First-principles data

GGA-PBE gives D023-ZrGa₃ in I4/mmm (remark: doubtful: it includes the strain energy of another functional's geometry) an E_form of -0.50 eV/atom.
optB86b-vdW gives Cd₂HgS₂Se in P3m1 an E_form of -0.49 eV/atom.
GGA-PBE predicts that Ga₄PAs₂Sb in Cm has an E_form of -0.29 eV/atom.
PET-OMAD-S (machine-learned potential) predicts that Ga5NP2As2 in R3m has an E_form of -0.23 eV/atom.
TPSS gives La₂PbTiO₆ in P4/mmm (remark: doubtful: it includes the strain energy of another functional's geometry) an E_form of -2.38 eV/atom.
GGA-PBE predicts that Li2Al2Se3Te in C2 has an E_form of -0.99 eV/atom.
Measurements on NaIO2F2 (Cmcm) find a formation enthalpy of -848.7 kJ/mol (298 K, solution calorimetry). SevenNet-0 (machine-learned potential) predicts that NaIO₂F₂ in Cmcm has an E_form of -1.48 eV/atom.
r²SCAN gives PbZrO₃ in Pnma an E_form of -2.76 eV/atom.
PET-OMAD-S (machine-learned potential) predicts that GaAlAs2 in Pmc21 has an E_form of -0.36 eV/atom.
As measured, TiB2 (P6/mmm) has a formation enthalpy of -70 kcal/mol (298 K). GGA-PBE predicts that AlB2-type TiB₂ has an E_form of -1.07 eV/atom.
MACE-MPA-0 (machine-learned potential) gives HfTa₂MoC₄ in R3m an E_form of -0.57 eV/atom.
r²SCAN predicts that TaNbN₂ in P3m1 has an E_form of -1.31 eV/atom.